Simulation summary

[PBEsol] GaAl5N6 (space group P3m1), Se substituting for N (site 5 of 6), 1 in 24: cell parameter a = 3.141 angstrom, c-axis lattice parameter = 15.44 angstrom, avg. dopant–NN distance (4 neighbors) = 2.295 angstrom, change in cell volume per atom = 3.399 %
[LDA] GeSiO4 (space group Cmmm), (010) slab, 9.2-Å-thick slab: VBM depth below vacuum = 7.72 eV
[PBEsol] GeSc2Te4, sheet: electron affinity = 4.55 eV
[HSE06@PBE] CdCl2 (space group R-3m), 2D slab, 1L: calculated E_g = 5.26 eV [expt.: bulk CdCl2 (R-3m): band gap = 6.4 eV (single crystal, near-normal-incidence reflectance)]